DFT results

According to rev-vdW-DF2, RbBa2P5O15 (Pc) has a formation enthalpy of -2.56 eV/atom.

According to an optimally tuned hybrid with spin-orbit coupling, Ba5(BO3)3F (Pnma) (on the r2SCAN structure) has a calculated smallest direct gap of 7.13 eV. Experimentally, it has an optical gap of 5.3 eV (orthorhombic, Sr5(BO3)3F type, single crystal, 300 K, optical absorption).

According to vdW-DF-cx, α-aluminum has an effective isotropic shear modulus μ of 31.6 GPa, an E (polycrystalline average) of 83.9 GPa, a Poisson's ratio of a randomly oriented polycrystal of 0.327, an elastic constant C11 of 118 GPa, an elastic constant C12 of 62.1 GPa and an elastic constant C13 of 62.1 GPa. In experiments on it, the shear modulus is 26 GPa (fcc), the Young's modulus is 70 GPa (thin rod), the Poisson's ratio is 0.34, the C11 is 106.43 GPa (single crystal, 300 K) and the C12 is 62.2 GPa (single crystal, 293 K, isothermal).

According to r2SCAN0, monoclinic tungsten tetrachloride (C2/m, #12) has a magnetization M of 0.00 μB per atom.

At the DFT (LDA) level, c-boron phosphide (remark: of the electrons alone, at long wavelengths) shows an index of refraction of 3.03 and an optical anisotropy Δn of 0.000. When it is measured, the refractive index is 3.34 (at 458 nm, 298 K, Brewster angle).

According to DFT-PBEsol, orthorhombic Rb2AgVS4 (Fddd, #70) has an atomic volume of 27.3 Å³ per atom. When it is measured, the volume is 28.16 Å³/atom (diffraction).

According to PBEsol+U, NaCl-type thulium monotelluride (4f electrons treated as valence) has an effective isotropic shear modulus μ of 28.5 GPa, an E (polycrystalline average) of 69.5 GPa, a Poisson's ratio of a randomly oriented polycrystal of 0.220, an elastic constant C11 of 107 GPa, an elastic constant C12 of 8.7 GPa and an elastic constant C13 of 8.7 GPa. In the lab, it shows a C11 of 102 GPa and a C12 of 6 GPa.

According to DFT (LDA), tetragonal LaAgSb2 (P4/nmm, #129) has an atomic volume of 24.9 Å³ per atom.